Calculated properties

Hf2TcAl in #225; linear response in r²SCAN; total EPC strength: 0.28
Fe3CoAl4 in P4/mmm, no spin; r²SCAN; formation energy: -0.2 eV atom⁻¹
SrCu2S2 in #141; harmonic phonons in HSE06 (as a correction to r²SCAN's); average phonon frequency (HSE06): 167 cm⁻¹; vibrational zero-point energy (ZPE) with the HSE06 hybrid functional: 31.0 meV atom⁻¹; HSE06 frequency of the softest primitive-cell-doubling mode (negative values denote imaginary frequencies): 32.6 cm⁻¹; maximum phonon frequency (HSE06): 405 cm⁻¹
CdZn2S3 in #9; DD-r²SCANH with spin-orbit coupling; theoretical energy band gap: 3.3 eV
R-phase BiFeO3; r²SCAN+U; maximum phonon frequency ω_max at the Gamma point (no NAC): 654 cm⁻¹ [measured: highest zone-centre phonon = 598.84 cm⁻¹ (R3c, E mode, highest Raman-active mode)]
AgCdGaTe3 in #9, temperature: 300; HSE06; highest principal lattice thermal conductivity at 300 K from the Peierls–Boltzmann equation with the HSE06 hybrid functional: 2.08 W m-1 K-1; average lattice thermal conductivity without isotope scattering at 300 K from the Boltzmann transport equation using HSE06: 2.00 W m-1 K-1; 4-phonon scattering normalised by total scattering for heat-transporting modes at 300 K (phonon Boltzmann equation, HSE06 hybrid DFT): 18.0 %; Λ_50 at 300 K (phonon BTE, HSE06): 137.6 nm; lattice thermal conductivity along the a axis at 300 K from the Boltzmann transport equation with HSE06: 2.02 W m-1 K-1; κ_ph,b (300 K, HSE06 BTE): 1.89 W m-1 K-1
K2CrO4 in Pnma; HSE06 with independent particles, at long wavelengths; HSE06 independent-particle birefringence in the long-wavelength limit: 0.020; n(0) (HSE06, IPA): 1.81 [measured: refractive index = 1.722 (tarapacaite, α, orthorhombic, single crystal, at 589 nm)]
SrLaZnRuO6 in #7; r²SCAN; phonon mean free path at 50% cumulative lattice thermal conductivity at 300 K (BTE, r2SCAN): 33.1 nm; four-phonon scattering rate of heat-carrying phonons normalized to their total rate at 300 K (Boltzmann equation, r2SCAN functional): 7.3 %
Ag3PS4 in #31; r²SCAN+rVV10; total magnetic moment per atom: 0.0 μB/atom
β-Ca3N2; r²SCAN; shear modulus of elasticity: 41 GPa; Young's modulus: 105 GPa
BaSrCeBiO6 in P-1; r²SCAN+rVV10; ρ_calc: 6.86 g/cm³; decomposition energy (negative if stable): 39 meV atom⁻¹; cohesive energy (E_coh): 5.56 eV atom⁻¹
Sn2Sb2Te5 in #164; AMSET without the carriers' screening of phonons (r²SCAN's bands fitted to HSE06's, with spin-orbit coupling); electron mobility at 600 K (AMSET): 47 cm² V⁻¹ s⁻¹; Seebeck coefficient calculated with AMSET at 600 K and an electron concentration of 10¹⁹ cm⁻³: -326 uV/K; electron drift mobility along the second-best axis at T = 600 K from AMSET: 69 cm² V⁻¹ s⁻¹; inverse electron lifetime due to polar phonons in the impurity-free crystal at 600 K: 56.2 per ps; polar optical phonon (POP) fraction of intrinsic electron scattering at 600 K: 87 %; electrical conductivity σ calculated with AMSET for 10¹⁹ cm⁻³ electron doping at 600 K: 79 S/cm
AuPO4 in #15; r²SCAN+rVV10; formation energy: -1.5 eV atom⁻¹
Hf2Si in I4/mcm; r²SCAN; r2SCAN-calculated λ × mean-squared phonon energy: 105 meV²; logarithmic average phonon frequency ω_log: 16.7 meV
Sc3S4 in Cmmm; r²SCAN; ρ_calc: 3.13 g/cm³; decomposition energy (negative if stable): 6 meV atom⁻¹; cohesive energy (E_coh): 5.61 eV atom⁻¹; D(E_F): 0.26 per eV per atom
ScSeBr in Pmmn; r²SCAN+rVV10; bulk modulus K: 29 GPa
Tl2B12H12(201) surface in #202; r²SCAN+rVV10; E_surf: 0.2 J/m^2
YFeO3 in #167; r²SCAN, with a whole hole; full-core-hole (FCH) O 1s photoabsorption cross section at the lowest-energy peak: 1.177 Mb; position of the first O K-edge XANES peak (full core hole): 533.7 eV; first inflection point of the O K-edge with a full core hole: 529.7 eV; O K-edge XAS energy at maximum intensity, E_max (FCH): 533.7 eV
BaSc2Bi2O in #123; HSE06; theoretical energy band gap: 0.0 eV
Zn2BeO3(310) surface in #36; r²SCAN; E_surf: 1.2 J/m^2
NaHg7 in Fm-3m; isotropic Eliashberg theory in r²SCAN; isotropic Migdal–Eliashberg critical temperature: 1.9 K
Ca4GaSi3 in #25; G0W0 from r²SCAN; τ_e at 2 eV (G₀W₀): 5.2 fs; G0W0 electron inelastic scattering length at 2 eV: 2.1 nm; G0W0 electron inelastic scattering length at 5 eV: 0.5 nm; hot-hole lifetime at 2 eV (G0W0): 4.4 fs; inelastic scattering length of holes at 2 eV in the G0W0 approximation: 1.6 nm
Sb2TeSe2 in R-3m; HSE06+D3; V/N: 27 Å^3/atom [measured: Sb2TeSe2 (R3m): volume = 28.79 Å³/atom (diffraction)]
Zr5GeSb3 in #193; r²SCAN; shear modulus of elasticity: 71 GPa; Young's modulus: 177 GPa